DFT results

Compound & Symmetry & System & expt. & Method & Remark & Magnetization M [μB/atom] \\
\hline
cubic perovskite SrFeO3 & Pm-3m, #221 & +4.5% uniaxial strain along [001], other dimensions held & unstrained SrFeO3 (Pm-3m): saturation moment per atom 0.7 μB (in a saturating field, 4 K, pulsed-field magnetization along [111]) & TM & - & 0.70 \\
cubic Fe2CoSn & F-43m, #216 & - & - & DFT-HSE06 & - & 1.89 \\
orthorhombic PrNiB2 & Amm2, #38 & on the lattice of PrNiC2 & - & DFT-HSE06 & - & 0.67 \\
FePtNi10 & C2/m & -1.6% uniaxial strain along [010] & - & MGGAC & - & 0.92 \\
rhombohedral MnSiO3 & R-3, #148 & +0.8% biaxial strain in the (0001) plane & - & DFT-r2SCAN & - & 0.00 \\
Sr2IrBiO6 & P-1 & on the lattice of Ba2IrBiO6 & - & DFT-PBEsol & - & 0.16 \\
NiAs-type CrSe & - & - & - & DFT-HSE06 & not the ground state & 2.00 \\
tetragonal BaCoPtP2 & I-4m2, #119 & - & - & PBEsol+SOC & - & 0.22 \\
orthorhombic V2CrMoPt8 & Fmmm, #69 & - & - & PBEsol+SOC & not the ground state & 0.12 \\
tetragonal Tl2MnCl5Br & I4mm, #107 & on the lattice of Cs2MnCl5Br & - & r2SCAN+rVV10 & - & 0.33 \\
Na2AuCoO4 & Cm & +0.75% biaxial strain in the (100) plane & - & WC & - & 0.00 \\
orthorhombic TaMnIrNi & Pmmm, #47 & on the lattice of VMnIrNi & - & DFT-r2SCAN & - & 0.68 \\
trigonal HfMo3S5Te3 & P3m1, #156 & - & - & DFT-r2SCAN & - & 0.06 \\
rhombohedral NiZrO3 & R-3, #148 & +1.5% biaxial strain in the (10-10) plane & - & DFT-HSE06 & - & 0.40 \\
tetragonal Sc3Co2Ga & P4/mmm, #123 & -3.6% uniaxial strain along [001] & - & DFT-HSE06 & - & 0.26 \\
hexagonal TiBiS2 & P-6m2, #187 & +1.8% shear strain between [11-20] and [0001] & - & WC & - & 0.05 \\